{"compound": "Ag2HgSnS4", "space_group": "Pmn21", "system": "In substituting for Sn, 1 in 4", "method": "PBEsol", "ΔE_sub [eV]": 0.13}
{"compound": "Ir2PtNiAl4", "space_group": "P4mm", "system": "(110) surface, 10.4 Å film", "method": "PBEsol", "DOS within ~0.2 eV of E_F [states/eV per atom]": 0.479}
{"compound": "In3PAs2", "space_group": "Imm2, orthorhombic", "method": "PBEsol", "bulk elastic modulus [GPa]": 59}
{"compound": "Sc2FeSi2", "space_group": "C2/m, monoclinic", "method": "HSE12", "DOS within ~0.4 eV of E_F [states/eV per atom]": 0.334}
{"compound": "(010)-oriented Ca2PdAu surface", "space_group": "P2_1/m, monoclinic", "system": "film thickness 4.5 Å", "method": "SevenNet-0 (machine-learned potential)", "E_surf [J/m2]": 0.60}
{"compound": "Al3PAsSb", "space_group": "P3m1", "system": "neutral As vacancy (site 2 of 2), 48-atom cell", "method": "r2SCAN", "mean outward displacement of first-shell atoms from the defect site [Å]": -0.386, "maximum atomic displacement in the host lattice [Å]": 1.129}
{"compound": "(110)-oriented Ti3W2Zn surface", "space_group": "P4/mmm, tetragonal", "system": "film thickness 6.7 Å", "method": "HSE06", "DOS within ~0.2 eV of E_F [states/eV per atom]": 0.806}
{"compound": "Nb2Cr3Al", "space_group": "R-3m, rhombohedral", "system": "point defect Al_Nb^0, supercell of 24 atoms", "method": "PBEsol", "DOS within ~0.4 eV of E_F [states/eV per atom]": 0.760}
{"compound": "manganese monogermanide", "space_group": "P6/mmm, hexagonal", "method": "MACE-MPA-0 (machine-learned potential)", "atomic volume [Å³ per atom]": 15.0}
{"compound": "NaSr2LaS4", "space_group": "P2/m", "system": "neutral S vacancy (next to 2 La, 1 Na and 3 Sr), 32-atom cell", "method": "r2SCAN", "mean outward displacement of first-shell atoms from the defect site [Å]": 0.007, "maximum atomic displacement in the host lattice [Å]": 0.037}
{"compound": "Ti2NiAs", "space_group": "P-1, triclinic", "system": "point defect P_As, site fraction 1/8", "method": "r2SCAN", "cell parameter a [Å]": 3.555, "b-axis lattice constant [Å]": 4.979, "unit-cell parameter c [Å]": 7.069, "mean dopant–neighbour distance over the 9 closest atoms [Å]": 2.523, "volumetric strain based on volume per atom [%]": -0.846}
{"compound": "ScZrSnC", "space_group": "P-6m2, hexagonal", "method": "PBEsol", "bulk elastic modulus [GPa]": 119}
{"compound": "Zn4C4PN7", "space_group": "P1, triclinic", "method": "r2SCAN", "hole effective mass (harmonic mean over directions) [m₀]": 1.772, "mixing energy relative to ZnCN2 and ZnCP2 in the I-42d structure [meV/atom]": 21.77}
{"compound": "PtFe", "space_group": "Pmma, orthorhombic", "method": "HISS", "magnetic moment per atom [Bohr magnetons per atom]": 1.82, "experimental value": "PtFe (P4/mmm): saturation moment per atom 1.7 μB (magnetization)"}
{"compound": "FeRh2Sn", "space_group": "I4/mmm", "method": "PBEsol", "ΔH_f [eV/atom]": -0.29}
{"compound": "Sc12TiIn3", "space_group": "P4/mmm", "system": "Al substituting for In (site 1 of 2), 1 in 6", "method": "r2SCAN", "cell parameter a [Å]": 4.485, "unit-cell parameter c [Å]": 18.18, "mean dopant–neighbour distance over the 12 closest atoms [Å]": 3.143, "volumetric strain based on volume per atom [%]": -0.840}